First-principles data

With BLYP, we obtain for the (010) facet of orthorhombic sodium manganese chloride (Na₂MnCl₄) (Pbam) (t_film = 5.9 Å) an ionization potential of 4.78 eV.
Calculations on an atomically thin sheet of orthorhombic Ge₂SSe (Pmc2₁) (1 ML) with DFT (LDA) yield an ionization potential of 4.87 eV. In experiments on Ge2SSe (alloy, Pnma), the ionisation energy is 5.6 eV (XPS).
Calculations on the (010) facet of orthorhombic titanium oxide (TiO₂) (Pnma) (t_film = 7.5 Å) with DFT (LDA) yield an ionization potential of 8.03 eV. When TiO2 (phase not stated) is measured, the ionisation energy is 7.3 eV.
With vdW-DF-cx, we obtain for the baddeleyite-type HfO₂ (010) surface (t_film = 10.3 Å) an ionization potential of 3.78 eV.